PET-MAD-S 1.6+D3(BJ) (machine-learned potential) run on HgBrI (P-4m2) finished: heat of formation = -0.64 eV/atom
PET-OMat-S (machine-learned potential) run on B1 TmSb finished: volume = 28.9 A^3/atom [experiment: volume = 28.14 Å³/atom (diffraction)]